DFT results

ordered Mg0.5Cd0.5I2 in C2/m was studied in rVV10 (remark: doubtful), where its hole mass (harmonic mean over directions) equals 0.784 m_e. Within PET-OMAD-S+D3(BJ) (machine-learned potential), the (010) surface plane of silver copper sulfide (AgCuS) in Cmcm (10.3 Å film) is found to have a surface energy of 0.86 J/m². Within PBEsol, Ga substituting for Si (Ga_{Si}) (next to 3 Ge and 1 Si) in ordered Sn0.125Si0.375Ge0.5 in Cm (16.7% Ga) is found to have a lattice constant a of 13.49 Å, a lattice constant b of 3.989 Å, a lattice constant c of 7.007 Å, a mean distance from the doped site to its 4 nearest neighbours of 2.442 Å and a change in volume per atom of 0.776 %. A free-standing 2D crystal of ordered SnS0.5Se0.5 in P21/m (1 layer) was studied in LDA, where its ionization energy equals 4.56 eV. Within WC, a (0001)-oriented delta-Al3Ni2 surface in P-3m1 (9.8 Å film) is found to have a density of states within about 0.2 eV of the Fermi level of 0.248 states/eV per atom. ordered SbSBr0.5I0.5 in Pmn21 was studied in PBE+D3(BJ), where its volume equals 27.4 Å³ per atom. The (101) surface of Th2Ag in I4/mcm (11.3 Å film) was studied in r2SCAN, where its surface energy equals 1.26 J/m². Within PBE, a (110) surface slab of IrV (about 8 Å thick, with Pt for the outermost Ir) is found to have a work function of 4.76 eV. a (110)-oriented TiNbGe4 surface in F222 (4.3 Å film) was studied in PBEsol, where its mean distance to the nearest neighbour equals 2.590 Å, its distance between the film's outermost nuclei equals 3.714 Å and its shortest distance between two atoms equals 2.550 Å. a (0001)-oriented D019 Ni3Sn surface (8.4 Å film) was studied in r2SCAN, where its calculated band gap equals 0.00 eV. When bulk Ni3Sn (P63/mmc) is measured, the band gap is 0 eV (metallic, no gap). a (100)-oriented ordered InSe0.5S0.5 surface in Pmn21 (6.1 Å film) was studied in PBEsol, where its surface energy equals 0.59 J/m². rock-salt nickel oxide was studied in PBEsol (remark: doubtful: the k-mesh, or the interpolation on it, may be too coarse), where its spin polarisation near the Fermi level equals -16.75 % and its largest spin moment on one atom equals 0.565 μB. Measurements on it find an ordered moment of 1.8 μB (rock salt, for Ni, approximate).